monoclinic ordered GaP₀.₂₅As₀.₇₅ [Pm] by PET-OMAD-S (machine-learned potential) => cell volume per atom 22.0 Å³/atom
trigonal PtAl [P3m1] by OFR2 => cell volume per atom 15.0 Å³/atom
orthorhombic Zr₃Ru₆Sn₂Ge [Immm] by PET-OMat-S (machine-learned potential) => cell volume per atom 16.5 Å³/atom
α-titanium by HSE => cell volume per atom 17.2 Å³/atom [measured: volume = 17.64 Å³/atom (diffraction)]
rhombohedral Ir₄Cu₃ [R3], pressure: 5 GPa by r²SCAN => cell volume per atom 13.0 Å³/atom
hexagonal Ca₃As₂P [P-62m] by r²SCAN+rVV10 => cell volume per atom 25.3 Å³/atom
Ti2CN4 [P-3m1] by SCAN+rVV10 => cell volume per atom 10.4 Å³/atom
orthorhombic CrRh [Pmma], pressure: 2 GPa by r²SCAN => cell volume per atom 12.5 Å³/atom
AgInSTe [I212121] by MACE-MPA-0 (machine-learned potential) => cell volume per atom 29.9 Å³/atom
Pd2AuSn2 [P3m1] by GGA-PBEsol => cell volume per atom 19.2 Å³/atom
hexagonal Ti₂ZrAl₆ [P6/mmm] by MS0 => cell volume per atom 16.8 Å³/atom
trigonal TaMo₅ [P-3m1] by HSE => cell volume per atom 15.8 Å³/atom
tetragonal TaNb₂Mo₅ [I4/mmm] by r²SCAN => cell volume per atom 16.4 Å³/atom
rhombohedral ordered AlP₀.₆As₀.₂Sb₀.₂ [R3m] by DFT-LDA => cell volume per atom 22.0 Å³/atom
tetragonal InAlPBi [P-4m2] by SG4 => cell volume per atom 28.0 Å³/atom
Ag2CdVTe4 [I-42m], -1.5% uniaxial strain along [001] by HISS (remark: doubtful: it relaxed to a cell whose proportions differ from the given one's by over 8%) => cell volume per atom 32.2 Å³/atom